Calculated properties

formula & space group & system & observed & functional & remark & result \\
\hline
MnFe3B4 & Pm & - & - & PBE & - & net magnetic moment 0.69 μB/atom \\
cubic tungsten monocarbide & - & -0.5% equibiaxial strain in (110) & - & LDA & - & density of states within about 0.2 eV of the Fermi level 0.520 states/eV per atom \\
MnNiP & P$\bar{6}$2m & (0001)-plane biaxial strain: +3%, cell clamped out of plane & - & LDA & - & net magnetic moment 0.73 μB/atom \\
Ga$_4$P$_2$AsSb & P$\bar{4}$2m & - & - & MACE-MPA-0+D3(BJ) (machine-learned potential) & without LO-TO splitting & highest zone-center phonon frequency 342 cm-1 \\
NaSrSn$_2$O$_6$ & Cmmm & - & - & MACE-MPA-0 (machine-learned potential) & - & volume 13.5 Å³/atom \\
ordered LiI$_{0.5}$Br$_{0.5}$ & P4/mmm & - & - & LDA & - & mean electron effective mass 0.31 m_e \\
defect chalcopyrite cadmium indium selenide & - & - & - & MACE-MPA-0 (machine-learned potential) & - & volume 30.6 Å³/atom \\
AgAlSSe & R3m & +1.5% equibiaxial strain in (0001) & - & r²SCAN+D3(BJ) & - & lowest optical phonon at the zone centre (negative if imaginary) 43.80 cm⁻¹ \\
CdZnSeTe & R3m & - & - & MACE-MPA-0 (machine-learned potential) & - & volume 23.8 Å³/atom \\
Pt$_2$Re$_2$S$_7$Se & P3m1 & - & - & PBE & doubtful: it includes the strain energy of another functional's geometry & formation energy -0.02 eV/atom \\
antifluorite disodium telluride & - & - & - & PW91 & without LO-TO splitting & highest zone-center phonon frequency 158 cm-1 \\
ordered Hf$_{0.5}$Ti$_{0.5}$Si & P2$_1$/m & -1.6% equibiaxial strain in (001) & - & PBEsol & - & volume 15.4 Å³/atom \\
As$_4$O$_4$SeTe & C2/m & - & - & MACE-MPA-0 (machine-learned potential) & - & formation energy -0.64 eV/atom \\
A15 V3Si & Pm-3n & +1% biaxial strain in the (111) plane, other dimensions held & unstrained V3Si (Pm-3n): band gap 0 eV (a metal, no gap) & LDA & - & calculated band gap 0.00 eV \\
Gd$_2$Co$_3$Ga$_9$ & Cmcm & - & - & PBE+U & - & lattice constant a 12.79 Å; lattice constant b 7.426 Å; lattice constant c 9.492 Å \\
ZrSe2 & P-3m1 & - & - & GFN1-xTB (tight binding) & doubtful: it relaxed to a cell whose proportions differ from the given one's by over 8% & energy relative to the P42/nmc structure -12.51 meV/atom \\
fcc cobalt metal & - & - & C12 160 GPa (298 K), C44 92 GPa (298 K), Poisson's ratio 0.337 (β (fcc), 298 K); Co (P63/mmc): transverse speed of sound 3000 m/s; Co (cubic close-packed (fcc), nanocrystalline, Fm-3m): ordered moment 1.8 μB (film, 21.6 nm, for Co, 300 K, SQUID magnetometry); Co (hcp, P63/mmc): longitudinal speed of sound 5730 m/s (293 K) & PBE & - & elastic constant C12 165.4 GPa; elastic constant C44 139.9 GPa; largest spin moment on one atom 1.677 μB; Poisson's ratio (Hill average) 0.292; longitudinal speed of sound in a polycrystal 6.117 km/s; transverse speed of sound in a polycrystal 3.316 km/s \\
W$_2$RuPt & Pmm2 & - & - & r²SCAN & - & calculated band gap 0.00 eV \\
LiPt$_6$Pd & P4/mmm & under uniaxial strain of -2% in the [001] direction & - & PET-OMat-S (machine-learned potential) & - & volume 14.9 Å³/atom \\
TiO2 & Pnma & - & TiO2 (anatase, I41/amd): electron mass 1 m_e (smallest effective mass, slightly oxygen-deficient) & LDA & - & mean electron effective mass 2.43 m_e \\
ditantalum silicide (Ta$_2$Si) & I4/mcm & +2% equibiaxial strain in (100) & - & LDA & - & density of states at the Fermi level 0.523 states/eV per atom; energy relative to the unstrained cell 13.26 meV/atom; mean in-plane stress, positive in tension 6.768 GPa \\
Ga$_2$AlAs$_3$ & P3m1 & in the unit cell of Ga$_2$AlP$_3$ & - & GW (G0W0 from PBEsol) & - & calculated band gap 1.56 eV \\
normal spinel magnesium orthostannate & - & - & - & AM05 & - & volume 11.6 Å³/atom \\
MgZn3O4 & Pm & at 2 GPa & MgZn3O4 (alloy, P63mc): band gap 3.83 eV (film, optical absorption) & r²SCAN & - & calculated band gap 1.74 eV \\